Task: estimate the PBE result for rock-salt TiN [Fm-3m].
Answer: atomic volume 10 Å³/atom
Measurements on TiN (Fm-3m) find a volume of 9.49 Å³/atom (diffraction).